Benchmark for K2Na2Sm4Nb2O13 (C2/c)

### Volume
| source | value | notes |
|---|---|---|
| r²SCAN | 14.95 Å³/atom | calculated |
| experiment | 14.97 Å³/atom | 294 K, diffraction |